First-principles data

Crystal  Space group  System  Theory  V/N [Å³ per atom]  measured
Hg2MgSe2Te  Immm  -  SevenNet-0 (machine-learned potential)  25.3  -
Al2GaBN4  I-4, No. 82  at 2 GPa  DFT (r2SCAN)  9.3  -
PtLiH  P4/mmm, No. 123  -  hybrid DFT (HSE06)  10.1  -
2H-tungsten(IV) selenide  P6_3/mmc, No. 194  -  rVV10  21.4  volume 20.15 Å³/atom (diffraction)
Cu4PtLa  P-6m2, No. 187  -  hybrid DFT (HSE06)  16.6  -
CsMgCuSe2  Cmme  -  DFT-PBEsol  27.7  -
In2Sc2S  R-3m, No. 166  -1.5% uniaxial strain along [11-20]  r²SCAN+SOC  22.4  -
AuKSe2  P4/mbm, No. 127  -  SCAN  27.4  volume 27.16 Å³/atom (diffraction)
AlTi2  Cmcm, No. 63  -  PET-OMat-S (machine-learned potential)  16.6  -
Sn2Ni2ScLa  P-3m1, No. 164  -  HISS+SOC  20.7  -
GaIn6P4As3  R3m, No. 160  -  r²SCAN+rVV10  25.8  -
Ag3PtSc4  P4/mmm, No. 123  -  hybrid DFT (HSE06)  19.6  -
ordered AlP0.75Sb0.25  R3m, No. 160  -1.2% uniaxial strain along [0001]  DFT (r2SCAN)  22.4  -
ordered Ga0.5Al0.5As0.5Sb0.5  Pmc2_1, No. 26  -  DFT-PBEsol  25.7  -
NbNO  I4_1md, No. 109  -  rev-vdW-DF2  13.5  NbNO (P21/c): volume 10.65 Å³/atom (diffraction)
BaKAuF6  C2  -  DFT (r2SCAN)  19.2  -